Computed values

compound; space group; theory; r2SCAN-calculated ε_inf; observed
hexagonal ScAlO3; #194; r²SCAN; 3.76; -
PbY2SnTa2O12; P2/c; r²SCAN; 4.69; -
Ruddlesden-Popper Ba2SnO4; #139; r²SCAN; 3.99; -
defect pyrochlore KTaO3; -; r²SCAN; 4.04; KTaO3 (Pm-3m): electronic permittivity = 4.592
cubic MgS; #216; r²SCAN; 3.76; MgS (rock salt, Fm-3m): electronic permittivity = 5.1
B4C; P-1; r²SCAN; 6.78; -
delafossite CuGaO2; R-3m; r²SCAN; 5.47; -
tetragonal NaCdZnAlS4; #82; r²SCAN; 4.59; -
c-BN; -; r²SCAN; 4.45; electronic permittivity = 4.5
PbMg2O4; P4122; r²SCAN; 3.91; -
Cu2Mg3S4; R-3m; r²SCAN; 6.07; -
tetragonal Zn8TeSe2S5; #111; r²SCAN; 5.99; -
triclinic Li7CuTe2O10; #2; r²SCAN; 3.80; -
Cu2Mg11S12; P-3m1; r²SCAN; 5.36; -
rhombohedral LiCuMg3S4; #160; r²SCAN; 5.38; -
cubic GaAl3P4; #215; r²SCAN; 7.83; -